| compound | symmetry | system | experimental value | functional | remark | E_form [eV atom⁻¹] |
|---|---|---|---|---|---|---|
| Sr₂CdSb₂ | No. 36 | - | - | SevenNet-l3i5 (machine-learned potential) | - | -0.85 |
| In₂Ge₂S₇ | No. 227 | - | - | DFT-PBEsol | - | -0.18 |
| CuAlSe2 | R3m | - | - | PBEsol+D3(BJ) | - | -0.45 |
| NbGe₂ | No. 62 | - | NbGe2 (hexagonal, P6222): formation enthalpy = -87.1 kJ/mol (298 K, derived from disproportionation temperature and thermodynamic data) | r2SCAN+D3(BJ) | - | -0.28 |
| ordered In₀.₅Ga₀.₅P₀.₅Sb₀.₅ | No. 156 | - | - | SevenNet-0 (machine-learned potential) | - | -0.18 |
| Fe₄IrPd₃ | No. 123 | - | - | DFT-r2SCAN | - | -0.10 |
| BaYBi | I4/mmm | - | - | DFT-PBEsol | - | -0.75 |
| PtRhNi | No. 156 | - | - | N12 | - | 0.06 |
| NaLi2AcBi2 | P-3m1 | - | - | DFT-r2SCAN | - | -0.88 |
| SnMoSSe₃ | No. 6 | - | - | DFT-HSE06 | doubtful: it includes the strain energy of another functional's geometry | -0.33 |
| Cu₇Ag₂ | No. 162 | - | - | MACE-MPA-0 (machine-learned potential) | - | 0.09 |
| Na₂ZnTiTe₄ | No. 82 | - | - | DFT-HSE06 | - | -0.77 |
| Ti₂WS₂Se₄ | No. 156 | - | - | rev-vdW-DF2 | - | -0.94 |
| Sc5AgAu4 | P4/mmm | - | - | DFT-HSE06 | doubtful: it includes the strain energy of another functional's geometry | -0.74 |
| FeRu₆Sb | No. 123 | - | - | DFT (LDA) | doubtful: it includes the strain energy of another functional's geometry | 0.22 |
| Mg2SiS4 | P-3m1 | - | - | MACE-MPA-0 (machine-learned potential) | - | -1.11 |
| Ta₂VWC₃ | No. 8 | - | - | LAK | doubtful: it includes the strain energy of another functional's geometry | -0.49 |
| VPt₃ | No. 59 | - | VPt3 (I4/mmm): formation enthalpy = -110 kJ/mol (direct synthesis calorimetry at 1473 K) | SOGGA | - | -0.48 |
| In₂Al₄PSb₅ | No. 8 | - | - | PET-OMat-S (machine-learned potential) | - | -0.16 |
| CO2 | P42/mnm | started as P42/mnm | - | DFT (LDA) | doubtful: it includes the strain energy of another functional's geometry | -1.41 |
| ordered Cd₀.₃₇₅Hg₀.₂₅Zn₀.₃₇₅S | No. 156 | - | - | BEEF-vdW | doubtful: it includes the strain energy of another functional's geometry | -0.56 |
| SnGe₅S₆ | No. 10 | - | - | DFT-r2SCAN | - | -0.18 |
| Nb₃Cr₃Ge₂ | No. 155 | - | - | DFT-r2SCAN | doubtful: it includes the strain energy of another functional's geometry | -0.07 |
| ordered TaMo₀.₅W₀.₅S₄ | No. 25 | - | - | r2SCAN+D3(BJ) | - | -1.15 |